DFT results

| Crystal | Symmetry | Case | Functional | Remark | Volume [Å³ per atom] | measured |
|---|---|---|---|---|---|---|
| B1 tantalum carbide | - | ε_biax = +2.25% in the (110) plane | PBEsol | - | 11.3 | unstrained TaC (Fm-3m): volume = 11.04 Å³/atom (diffraction) |
| rhombohedral ferric oxide | R-3c, rhombohedral | - | LDA | - | 8.2 | Fe2O3 (C2/c): volume = 10.07 Å³/atom (293 K, diffraction) |
| monoclinic PbSnS2 | Cm, monoclinic | - | vdW-DF-cx | doubtful | 25.5 | - |
| monoclinic IrPt2Ni5Si8 | Pm, monoclinic | ε_biax = +1.2% in the (001) plane | PET-MAD-S 1.6 (machine-learned potential) | - | 13.2 | - |
| SnSSe | C2/m | - | PBE+D3(BJ) | - | 24.2 | - |
| cubic PdMg3 | Pm-3m, cubic | - | LAK | - | 18.6 | PdMg3 (P63cm): volume = 19.39 Å³/atom (293 K, diffraction) |
| cubic nickel disilicide | Fm-3m, cubic | at p = 4 GPa | GFN1-xTB (tight binding) | - | 14.4 | NiSi2 (Fm-3m) at ambient pressure: volume = 13.17 Å³/atom (diffraction) |
| tetragonal CoCuAl4 | P4/mmm, tetragonal | - | MACE-MPA-0 (machine-learned potential) | - | 15.5 | - |